First-principles data

F6 Hg1 Lu1 Na1 (P3)
functional: r2SCAN
r2SCAN high-frequency relative permittivity: 2.71

Ca1 Na2 O2 (Cc)
functional: r2SCAN
r2SCAN high-frequency relative permittivity: 3.02

As2O3 (Cc)
functional: r2SCAN
r2SCAN high-frequency relative permittivity: 3.57

In1 K2 Li3 Te4 (P4₂/nnm)
functional: r2SCAN
r2SCAN high-frequency relative permittivity: 5.02

cubic caesium silver bismuth chloride
functional: r2SCAN
r2SCAN high-frequency relative permittivity: 3.84

ordered MgHf₀.₅Ti₀.₅O₃ (R3)
functional: r2SCAN
r2SCAN high-frequency relative permittivity: 4.06

As2 Cs2 Ga1 K1 (Ibam)
functional: r2SCAN
r2SCAN high-frequency relative permittivity: 6.48

KB₅O₇(OH)₂·H₂O (P2₁/c)
functional: r2SCAN
r2SCAN high-frequency relative permittivity: 2.36

B1 Be1 Na1 P2 (I4̄m2)
functional: r2SCAN
r2SCAN high-frequency relative permittivity: 8.46

anti-K2NiF4-type Ba₄As₂O
functional: r2SCAN
r2SCAN high-frequency relative permittivity: 7.67

beryllium polyphosphate (P4₃2₁2)
functional: r2SCAN
r2SCAN high-frequency relative permittivity: 2.45

Be3 F12 Sc2 (P2₁3)
functional: r2SCAN
r2SCAN high-frequency relative permittivity: 1.82

Ca2 H7 K3 (I4/mmm)
functional: r2SCAN
r2SCAN high-frequency relative permittivity: 2.78

ordered BSe₀.₂₅S₀.₇₅ (P3̄m1)
functional: r2SCAN
r2SCAN high-frequency relative permittivity: 5.65

Br4 Tl2 Zn1 (P4₂/mcm)
functional: r2SCAN
r2SCAN high-frequency relative permittivity: 4.34

Hg1 Na4 P2 (R3̄m)
functional: r2SCAN
r2SCAN high-frequency relative permittivity: 5.30

Ba2 Cl6 Sr1 (P3̄m1)
functional: r2SCAN
r2SCAN high-frequency relative permittivity: 2.81

rock-salt muriate of potash (Fm3̄m)
functional: r2SCAN
r2SCAN high-frequency relative permittivity: 2.28
experiment: electronic permittivity = 2.2

Be1 Na1 P1 (P4/nmm)
functional: r2SCAN
r2SCAN high-frequency relative permittivity: 6.66

Br3 K1 Mg1 (Pnma)
functional: r2SCAN
r2SCAN high-frequency relative permittivity: 3.05

Al2 Ca1 O6 Si1 (P2₁/c)
functional: r2SCAN
r2SCAN high-frequency relative permittivity: 2.98

B3O4F (Pca21)
functional: r2SCAN
r2SCAN high-frequency relative permittivity: 2.55

Ca1 Hg1 O2 (R3̄m)
functional: r2SCAN
r2SCAN high-frequency relative permittivity: 3.85

Br1 O1 Tl1 (R3̄m)
functional: r2SCAN
r2SCAN high-frequency relative permittivity: 6.27

Ba1 N4 P2 (P6₃22)
functional: r2SCAN
r2SCAN high-frequency relative permittivity: 4.37

Th2SbON (I-4m2)
functional: r2SCAN
r2SCAN high-frequency relative permittivity: 12.99

Ag2 S4 Si1 Sr1 (I4̄2m)
functional: r2SCAN
r2SCAN high-frequency relative permittivity: 5.81

Au1 Cs1 S1 (Cmcm)
functional: r2SCAN
r2SCAN high-frequency relative permittivity: 4.10

tetragonal BiOI (P4/nmm)
functional: r2SCAN
r2SCAN high-frequency relative permittivity: 6.99

lithium metaphosphate (C2/c)
functional: r2SCAN
r2SCAN high-frequency relative permittivity: 2.53

Cs2 Hg1 O7 Ta2 (Imm2)
functional: r2SCAN
r2SCAN high-frequency relative permittivity: 4.48

Al1 B1 Ba1 O4 (P6₃)
functional: r2SCAN
r2SCAN high-frequency relative permittivity: 3.01